{"compound": "orthorhombic lanthanum yttriate", "system": "at 6 GPa", "method": "B3LYP", "theoretical direct band gap [eV]": 6.688}
{"compound": "TiPtSi", "space_group": "F-43m", "system": "at 4 GPa", "method": "WC", "theoretical direct band gap [eV]": 1.790}
{"compound": "Ca2SrF6", "space_group": "P-31m", "system": "-0.8% biaxial strain in the (0001) plane", "method": "DFT (PBEsol)", "theoretical direct band gap [eV]": 6.819}
{"compound": "MgLu2HfO6", "space_group": "R3", "method": "HSE06 hybrid DFT", "theoretical direct band gap [eV]": 6.344}
{"compound": "Mg3MoP4", "space_group": "Pmn21", "system": "-1% uniaxial strain along [100]", "method": "r2SCAN meta-GGA", "theoretical direct band gap [eV]": 1.074}
{"compound": "Na2In2S3Se", "space_group": "C2", "method": "r2SCAN meta-GGA", "theoretical direct band gap [eV]": 2.357, "experiment": "NaInS1.5Se0.5 (alloy, R-3m): band gap = 2.89 eV (optical reflectance)"}
{"compound": "α-krypton(II) fluoride", "system": "at 4 GPa", "method": "r2SCAN+D3(BJ)", "theoretical direct band gap [eV]": 3.554}
{"compound": "AlSc6N7", "space_group": "I4/mmm", "method": "r2SCAN meta-GGA", "theoretical direct band gap [eV]": 0.392}